Calculated properties

Task: estimate the r²SCAN+U result for Mn3AlO6 in #2.
Answer: ΔEf -2.27 eV atom⁻¹

Task: estimate the r²SCAN+U+rVV10 result for C10H16Eu2Mo4N2O22 in #1.
Answer: ΔEf -1.20 eV atom⁻¹

Q: What does r²SCAN+rVV10 give for CaAg2F6 in #2?
A: The ΔEf is -2.28 eV atom⁻¹.

Q: What does B3LYP give for B11 TiAg in #129?
A: The ΔEf is -0.06 eV atom⁻¹.
When it is measured, the formation enthalpy is -3.199 kJ/mol (powder, direct synthesis calorimetry).

Q: What does r²SCAN+U give for Ag2NiCoF7 in Imma?
A: The ΔEf is -1.86 eV atom⁻¹.

Q: What does PBEsol give for rock-salt SmS in Fm-3m (4f electrons in the valence)?
A: The ΔEf is -2.26 eV atom⁻¹.
Measurements on SmS (Fm-3m) find a formation enthalpy of -431 kJ/mol (cubic, 298 K).